DFT results

We ran PET-OMat-S (machine-learned potential) on MgZn$_{3}$S$_{2}$TeSe in Pm and found that its mean atomic volume is 24.0 Å3/atom.
We ran SOGGA on NaAuTe$_{2}$ in C2/m (ε$_{biax}$ = -1% in the (001) plane) and found that its mean atomic volume is 30.3 Å3/atom.
We ran BEEF-vdW on Ti$_{2}$TaIr in P4/mmm and found that its mean atomic volume is 16.2 Å3/atom.
When TaCoIrAl$_{5}$ in P1 is calculated with MACE-MPA-0 (machine-learned potential) (remark: doubtful: it relaxed to a cell whose proportions differ from the given one's by over 8%), the mean atomic volume is 14.5 Å3/atom.
We ran SevenNet-l3i5 (machine-learned potential) on Cd3Mg2Cu2As4 in P-3m1 and found that its mean atomic volume is 20.5 Å3/atom.
When hafnium triselenide in Cmcm (1 GPa) is calculated with r2SCAN+D3(BJ) (remark: doubtful), the mean atomic volume is 23.2 Å3/atom.
We ran GGA-PBEsol on Pd$_{5}$Au$_{2}$Cu in I4/mmm (+1.5% strain applied along the [100] axis) and found that its mean atomic volume is 14.9 Å3/atom.
When SnGe3P4 in R-3m is calculated with r2SCAN+D3(BJ), the mean atomic volume is 22.9 Å3/atom.
We ran GGA-PBEsol on VCo$_{2}$Si$_{3}$ in R3m (+1.5% strain applied along the [0001] axis) and found that its mean atomic volume is 12.9 Å3/atom.
When C$_{14}$H$_{8}$Se$_{2}$ in P2$_{1}$/c is calculated with r2SCAN+D3(BJ), the mean atomic volume is 11.5 Å3/atom. In experiments on it, the volume is 12.07 Å³/atom (298 K, diffraction).
When Fe$_{2}$NiB in I$\bar{4}$ (+4.5% strain applied along the [100] axis) is calculated with PET-OMat-S (machine-learned potential), the mean atomic volume is 9.6 Å3/atom.
When Ni$_{5}$In$_{3}$ in Cmmm (ε$_{biax}$ = +0.8% in the (010) plane) is calculated with HSE, the mean atomic volume is 14.0 Å3/atom.
We ran GFN1-xTB (tight binding) on In$_{4}$BPAs$_{4}$ in Imm2 and found that its mean atomic volume is 23.7 Å3/atom.
We ran r²SCAN on BaSrHg$_{2}$Sb$_{2}$ in P$\bar{3}$m1 (6 GPa) and found that its mean atomic volume is 28.1 Å3/atom.
We ran rev-vdW-DF2 on molybdenum(IV) sulfide in P$\bar{6}$m2 and found that its mean atomic volume is 18.5 Å3/atom. When MoS2 (R3m) is measured, the volume is 17.73 Å³/atom (diffraction).
When cadmium gallium oxide in R3m is calculated with SevenNet-0 (machine-learned potential), the mean atomic volume is 12.0 Å3/atom.